- VO2(R): DFT (PBEsol) volume 9.6 Å³ per atom; vs observed: volume 9.77 Å³/atom (diffraction)
- ordered Sn0.5Ge0.5C (R3m): PET-OMAD-S (machine-learned potential) volume 13.9 Å³ per atom
- SnMoS4 (Pmmn): PBE+D3(BJ) volume 19.9 Å³ per atom
- PbSnCaSrO6 (I-4): DFT (PBEsol) volume 13.6 Å³ per atom
- Cu2Pd5 (C2/m): DFT-LDA volume 13.2 Å³ per atom
- Ga2ZnS4 (R-3m): PBE+D3(BJ) volume 20.1 Å³ per atom
- HfSiC2 (R3m): DFT (PBEsol) volume 12.9 Å³ per atom
- SiGe (Ama2): PET-MAD-S 1.6 (machine-learned potential) volume 21.4 Å³ per atom
- Ba2Ag2PBi (P-6m2): PET-MAD-S 1.6 (machine-learned potential) volume 29.8 Å³ per atom
- BiSb3SeTe5 (Cm): PBE+D3(BJ) volume 31.1 Å³ per atom
- Bi8TeSe5 (P2/m): PBE+D3(BJ) volume 30.5 Å³ per atom
- BiGaBa6O2 (P4/mmm): SevenNet-l3i5 (machine-learned potential) volume 34.0 Å³ per atom
- TaYO4 (P21/c): DFT (PBE) volume 13.2 Å³ per atom; vs observed: TaYO4 (P2/c): volume 12.25 Å³/atom (diffraction)
- TaCrO4 (I41md): r²SCAN+rVV10 volume 10.8 Å³ per atom
- CoNiB (Fmmm): SevenNet-0 (machine-learned potential) volume 8.7 Å³ per atom
- cubic ZnRbF3: PET-MAD-S 1.6 (machine-learned potential) volume 13.8 Å³ per atom; vs observed: ZnRbF3 (P63/mmc): volume 14.50 Å³/atom (diffraction)